Calculated properties

## Ba2MnP2O8 (C2/m), +1.6% biaxial strain in the (001) plane
HSE06 results
unit-cell parameter a: 12.40 Å
lattice parameter b: 5.377 Å
c: 6.836 Å
ρ: 3.928 g/cc
mean nearest-neighbour (NN) spacing: 1.763 Å
min. O–1NN distance: 1.524 Å

## TiZrN2 (C2), biaxial ε∥ = -1.5%, (010) plane
r2SCAN results
unit-cell parameter a: 10.69 Å
lattice parameter b: 6.344 Å
c: 5.329 Å
ρ: 6.515 g/cc
mean nearest-neighbour (NN) spacing: 2.142 Å
min. Ti–1NN distance: 2.108 Å

## Ni3Sb2 (Ibam)
r2SCAN results
unit-cell parameter a: 6.125 Å
lattice parameter b: 10.40 Å
c: 4.936 Å
ρ: 8.863 g/cc
mean nearest-neighbour (NN) spacing: 2.499 Å
min. Ni–1NN distance: 2.468 Å

## Sc5SiTe4 (I4/m), biaxial ε∥ = +3%, (001) plane
r2SCAN results
unit-cell parameter a: 9.523 Å
c: 5.712 Å
ρ: 4.893 g/cc
mean nearest-neighbour (NN) spacing: 2.749 Å
min. Sc–1NN distance: 2.615 Å
longest Sc–X distance (X = first-shell neighbor): 3.371 Å

## CuCa4O5 (I4/m)
r2SCAN results
remark: doubtful: the cells may be in different spin or electronic states, so their differences needn't come from the stated change
unit-cell parameter a: 7.341 Å
c: 4.821 Å

## CoIrLu2 (P4/mmm), at 10 GPa
r2SCAN results
unit-cell parameter a: 4.587 Å
c: 3.245 Å
ρ: 14.62 g/cc
mean nearest-neighbour (NN) spacing: 2.810 Å
min. Co–1NN distance: 2.810 Å
longest Co–X distance (X = first-shell neighbor): 2.810 Å

## NiSc5Mg4 (P4/mmm), uniaxial strain ∥ [001]: +2%
r2SCAN results
unit-cell parameter a: 3.201 Å
c: 21.48 Å
ρ: 2.873 g/cc
mean nearest-neighbour (NN) spacing: 3.056 Å
min. Sc–1NN distance: 2.717 Å
longest Sc–X distance (X = first-shell neighbor): 3.284 Å

## mu-Co6Ta7
r2SCAN results
unit-cell parameter a: 4.936 Å
c: 26.04 Å
ρ: 14.69 g/cc
mean nearest-neighbour (NN) spacing: 2.540 Å

## MnCu2SiS3Se (Cm), at 5 GPa
HSE06 results
unit-cell parameter a: 7.596 Å
lattice parameter b: 7.578 Å
c: 6.336 Å
ρ: 4.351 g/cc
mean nearest-neighbour (NN) spacing: 2.203 Å
min. Se–1NN distance: 2.243 Å

## GaCo3 (Cmcm), nonmagnetic calculation
PBEsol results
unit-cell parameter a: 6.737 Å
lattice parameter b: 7.216 Å
c: 3.584 Å
ρ: 9.399 g/cc
mean nearest-neighbour (NN) spacing: 2.378 Å

## C11H7N (P21), at 6 GPa
HSE06+D3 results
unit-cell parameter a: 3.472 Å
lattice parameter b: 12.74 Å
c: 6.898 Å
ρ: 1.686 g/cc
mean nearest-neighbour (NN) spacing: 1.135 Å
min. N–1NN distance: 1.155 Å

## Nb2SiC (P63/mmc), +1% biaxial strain in the (0001) plane
r2SCAN results
unit-cell parameter a: 3.260 Å
c: 12.21 Å
ρ: 6.680 g/cc
mean nearest-neighbour (NN) spacing: 2.331 Å
min. Si–1NN distance: 2.651 Å
longest Si–X distance (X = first-shell neighbor): 2.651 Å

## InSH (Pm), uniaxial strain ∥ [001]: -1%
HSE06+D3 results
unit-cell parameter a: 3.868 Å
lattice parameter b: 10.48 Å
c: 3.831 Å
ρ: 3.638 g/cc
mean nearest-neighbour (NN) spacing: 1.922 Å
min. S–1NN distance: 2.510 Å

## AgRhF6 (R-3)
r2SCAN results
unit-cell parameter a: 5.019 Å
ρ: 5.111 g/cc
mean nearest-neighbour (NN) spacing: 1.949 Å

## AlGaInScO6 (R3)
PBEsol results
unit-cell parameter a: 5.223 Å
c: 13.12 Å
ρ: 5.666 g/cc
mean nearest-neighbour (NN) spacing: 1.945 Å

## Sn5MgO6 (P4mm), biaxial ε∥ = -1%, (001) plane
r2SCAN+D3(BJ) results
unit-cell parameter a: 3.782 Å
c: 14.35 Å
ρ: 5.776 g/cc
mean nearest-neighbour (NN) spacing: 2.143 Å
min. Mg–1NN distance: 1.951 Å
longest Mg–X distance (X = first-shell neighbor): 1.951 Å

## In4AsP3S8Se8 (C2)
r2SCAN results
unit-cell parameter a: 18.42 Å
lattice parameter b: 9.353 Å
c: 8.401 Å
ρ: 3.847 g/cc
mean nearest-neighbour (NN) spacing: 2.205 Å
conventional unit cell angle β: 115.3 °

## GaAl5P5As (Pmm2)
HSE06 results
unit-cell parameter a: 3.896 Å
lattice parameter b: 3.897 Å
c: 16.51 Å
ρ: 2.878 g/cc
mean nearest-neighbour (NN) spacing: 2.380 Å
min. Ga–1NN distance: 2.377 Å

## Cd2TeSO8 (P-4m2), at 0.5 GPa
PBEsol results
remark: doubtful: the cell may not be fully relaxed
unit-cell parameter a: 6.280 Å
c: 8.104 Å
ρ: 2.662 g/cc
mean nearest-neighbour (NN) spacing: 1.720 Å
min. Cd–1NN distance: 2.105 Å
longest Cd–X distance (X = first-shell neighbor): 2.123 Å

## Zn2SiO4 (I-42d), uniaxial strain ∥ [001]: -2%
PBEsol results
unit-cell parameter a: 7.090 Å
c: 6.309 Å
ρ: 4.668 g/cc
mean nearest-neighbour (NN) spacing: 1.736 Å
min. Zn–1NN distance: 1.959 Å
longest Zn–X distance (X = first-shell neighbor): 1.962 Å
observed: unstrained Zn2SiO4 (I-42d): a = 7.007, c = 6.464 Å (diffraction structure refinement); unstrained Zn2SiO4 (willemite, R-3): density 3.9 g/cm³

## HgZnMg2Se4 (Cm), uniaxial strain ∥ [100]: -1%
HSE06 results
unit-cell parameter a: 13.83 Å
lattice parameter b: 4.212 Å
c: 7.283 Å
ρ: 5.010 g/cc
mean nearest-neighbour (NN) spacing: 2.530 Å
min. Se–1NN distance: 2.463 Å

## β-Ga2Se3, uniaxial strain ∥ [001]: -1%
r2SCAN results
unit-cell parameter a: 6.706 Å
lattice parameter b: 11.85 Å
c: 6.623 Å
ρ: 4.995 g/cc
mean nearest-neighbour (NN) spacing: 2.383 Å
min. Se–1NN distance: 2.337 Å
observed: Ga2Se3 (Cc): a = 6.66 Å (diffraction structure determination, on the paper's own axes)

## Pt7V (Fm-3m), at 2 GPa
r2SCAN results
unit-cell parameter a: 7.838 Å
ρ: 19.54 g/cc
mean nearest-neighbour (NN) spacing: 2.771 Å
min. V–1NN distance: 2.771 Å
longest V–X distance (X = first-shell neighbor): 2.771 Å
relative change in volume ΔV/V0: -0.769 %

## Sn2Pd7InAu2 (Cm), at 10 GPa
r2SCAN results
unit-cell parameter a: 5.844 Å
lattice parameter b: 8.998 Å
c: 7.344 Å
ρ: 13.08 g/cc
mean nearest-neighbour (NN) spacing: 2.728 Å
min. In–1NN distance: 2.701 Å

## C15H10O2 (P-1)
HSE06+D3 results
unit-cell parameter a: 3.864 Å
lattice parameter b: 9.314 Å
c: 14.73 Å
ρ: 1.435 g/cc
mean nearest-neighbour (NN) spacing: 1.147 Å
min. C–1NN distance: 1.079 Å
observed: a = 3.89, b = 9.384, c = 14.852 Å (single crystal, 296 K, single-crystal X-ray diffraction, on the paper's own axes)

## Zr2SiC (P63/mmc), biaxial ε∥ = +1%, (0001) plane
r2SCAN results
unit-cell parameter a: 3.358 Å
c: 13.45 Å
ρ: 5.625 g/cc
mean nearest-neighbour (NN) spacing: 2.454 Å
min. C–1NN distance: 2.325 Å
longest C–X distance (X = first-shell neighbor): 2.325 Å

## WNb (Amm2), uniaxial strain ∥ [001]: -1.6%
r2SCAN results
unit-cell parameter a: 3.224 Å
lattice parameter b: 4.615 Å
c: 13.52 Å
ρ: 13.71 g/cc
mean nearest-neighbour (NN) spacing: 2.737 Å
min. Nb–1NN distance: 2.733 Å

## Sn2AgCu3S4Se2 (P1)
r2SCAN results
unit-cell parameter a: 6.560 Å
lattice parameter b: 6.810 Å
c: 6.834 Å
ρ: 5.157 g/cc
mean nearest-neighbour (NN) spacing: 2.356 Å

## Pd2RhFe (P4/mmm), ↑↑ spin arrangement
PBEsol results
unit-cell parameter a: 3.773 Å
c: 3.852 Å
ρ: 11.25 g/cc
mean nearest-neighbour (NN) spacing: 2.668 Å

## PbSr2B3P3O15 (C2)
r2SCAN results
unit-cell parameter a: 11.92 Å
lattice parameter b: 6.884 Å
c: 6.848 Å
ρ: 4.421 g/cc
mean nearest-neighbour (NN) spacing: 1.613 Å
conventional unit cell angle β: 90.03 °

## WBi2O6 (Aea2)
HSE06 results
unit-cell parameter a: 5.491 Å
lattice parameter b: 16.69 Å
c: 5.545 Å
ρ: 9.122 g/cc
mean nearest-neighbour (NN) spacing: 1.962 Å
min. O–1NN distance: 1.780 Å
observed: WBi2O6 (Aea2): a = 5.461 Å (nanostructure, powder XRD, on the paper's own axes); WBi2O6 (Pca21): density 9.5 g/cm³

## Ag5PtNi3 (Imm2), nonmagnetic calculation
PBEsol results
unit-cell parameter a: 3.825 Å
lattice parameter b: 8.243 Å
c: 8.217 Å
ρ: 11.67 g/cc
mean nearest-neighbour (NN) spacing: 2.578 Å